First-principles data

Formula	Space group	Case	Theory	Remark	Result	observed
ZnCdAl	P4mm	-2% uniaxial strain along [110]	SCAN	-	DOS near EF (about ±0.2 eV) 0.252 states/eV per atom; mean Fermi velocity ⟨vF⟩ 10.87 10⁵ m/s	-
ordered Ga₀.₅Al₀.₅Sb	R3m	+3.38% shear strain between [1-100] and [11-20]	PBEsol	-	theoretical direct gap Eg,dir 0.176 eV	-
Sc₃InAlN₅	R3m	+2% uniaxial strain along [1-100]	LDA	-	hole effective mass mh* harmonically averaged over directions 0.624 mₑ	-
MgGa₂H₈	P-3m1	-	PBEsol	-	CBM effective mass 0.46 mₑ	-
CoPt	Pm-3m	-	PBE	-	magnetic moment 1.16 μB per atom	CoPt (tetragonal, P4/mmm): saturation moment per atom 1.18 μB (low temperature)
Ga2Al2SbPAs2	Aem2	-4.5% biaxial strain in the (010) plane	WC	-	mean atomic volume 22.3 A^3/atom	-
FeCoC₂O₆	P-1	-	PBE+U	-	E_f -1.74 eV atom⁻¹	-
LaFeO₃	Pm-3m	-	PBEsol	-	DOS near EF (about ±0.2 eV) 0.446 states/eV per atom; spin polarization near the Fermi level -57.82 %; maximum local spin moment 2.370 Bohr magnetons	LaFeO3 (orthorhombic perovskite, Pnma): ordered moment 3.9 μB (for Fe)
Pd₂Ge	P6₃/mmc	-	revPBE	-	E_f -0.38 eV atom⁻¹	-
BaAg₅	P6/mmm	on the lattice of BaSn5	PBEsol	without LO-TO splitting	highest Γ-point phonon frequency 133 cm⁻¹	-
TaNi₆Ge₃Si₃	P-6m2	-	PET-OMat-S (machine-learned potential)	-	mean atomic volume 12.7 A^3/atom	-
phoenicochroite (CrPb₂O₅)	-	-0.8% uniaxial strain along [100]	r2SCAN	-	static k value 24.3	-